First-principles data

PdCaO3 [P6322] / SG4 / theoretical energy gap 1.65 eV
double perovskite TaAlSr2O6, +1.2% axial strain in the [001] direction / BEEF-vdW / minimum optical phonon frequency ω_min at the Γ point (imaginary modes negative) -31.32 cm⁻¹
SnSr3Se4 [Pm-3m] / r2SCAN meta-GGA / mean atomic volume 30.2 Å3/atom
SnAg5 [P-62m], under biaxial strain of -2% in the (0001) plane / r²SCAN+D3(BJ) / mean atomic volume 17.3 Å3/atom
Al3ZnLa2 [R-3m] / DFT-LDA / mean atomic volume 20.8 Å3/atom
RhRuCaAs2 [I-4m2] / optB88-vdW (remark: without LO-TO splitting) / highest Γ-point phonon frequency 256 cm⁻¹
Sc2SbAsO6 [R3m], under biaxial strain of +0.8% in the (10-10) plane / DFT-LDA / theoretical lowest direct bandgap 3.967 eV
Al3Pt2Sc [P6/mmm] / r2SCAN meta-GGA / density of states within about 0.2 eV of the Fermi energy 0.404 states/eV per atom / free-carrier plasma energy averaged over all directions 4.959 eV / unscreened plasma energy in the basal plane 4.454 eV / unscreened plasma frequency along c 5.841 eV / ⟨ρλ⟩ (orientational average) 14.15 10⁻¹⁶ Ω m² / ρλ perpendicular to the c-axis 14.84 10⁻¹⁶ Ω m²
MgSr5 [P4/mmm] / PET-OMat-S (machine-learned potential) / mean atomic volume 48.9 Å3/atom
Pt2Nb [I4/mmm] / vdW-DF / mean atomic volume 17.1 Å3/atom [experimental value: Pt2Nb (Immm): volume = 15.60 Å³/atom (diffraction)]
AgIrMg4Ge2 [P-6m2] / DFT (PBEsol) / c33 140.7 GPa / c44 40.90 GPa / Poisson's ratio (Hill) 0.265 / isotropic aggregate VP 4.867 km s⁻¹ / vt (polycrystal) 2.751 km s⁻¹ / Debye temperature ΘD from the average sound velocity 347.7 K
galena (PbS) [Fm-3m] / optB88-vdW (remark: without LO-TO splitting) / highest Γ-point phonon frequency 41 cm⁻¹ [experimental value: highest zone-centre phonon = 65 cm⁻¹ (at 300 K)]
Ca4Cd [P-1] / DFT (PBEsol) / mean atomic volume 35.2 Å3/atom
ZnCu2Sr2 [Immm] / DFT (PBEsol) / theoretical energy gap 0.00 eV
TiFe2Co2Au [Imm2], +1% biaxial strain in the (001) plane / DFT (PBEsol) (remark: doubtful) / minimum optical phonon frequency ω_min at the Γ point (imaginary modes negative) 126.3 cm⁻¹
Cu3Ru2 [I4/mmm] / r2SCAN meta-GGA / room-temperature resistivity 24.9 uOhm cm
Be4NaAs3 [R-3m] / PET-MAD-S 1.6 (machine-learned potential) / Voigt–Reuss–Hill shear modulus 49.86 GPa / E_Hill 118.2 GPa / c11 162.6 GPa / c12 30.81 GPa / c13 17.92 GPa / c33 115.9 GPa
Ni2VSi2 [I4/mmm] / HISS / theoretical energy gap 0.00 eV
Ag3LaSi2 [Cmmm] / DFT (PBEsol) / theoretical energy gap 0.00 eV
Ga2AlZn3Y6 [Immm] / HISS / mean atomic volume 22.9 Å3/atom
ordered Cd0.75Hg0.25S0.75Te0.25 [Cm] / r2SCAN meta-GGA (remark: doubtful) / harmonic average of the effective mass of holes over crystal directions 0.231 m_e
ordered PbSnS0.5Se1.5 [Pmm2], +1.5% axial strain in the [010] direction / r2SCAN meta-GGA / minimum optical phonon frequency ω_min at the Γ point (imaginary modes negative) -115.5 cm⁻¹
VMo3Hf2C6 [P3m1], at the lattice parameters of Hf2Ta3VC6 / HSE06 hybrid DFT / theoretical energy gap 0.00 eV
ScRhNiZn [F-43m] / DFT (PBEsol) / bulk modulus K 156 GPa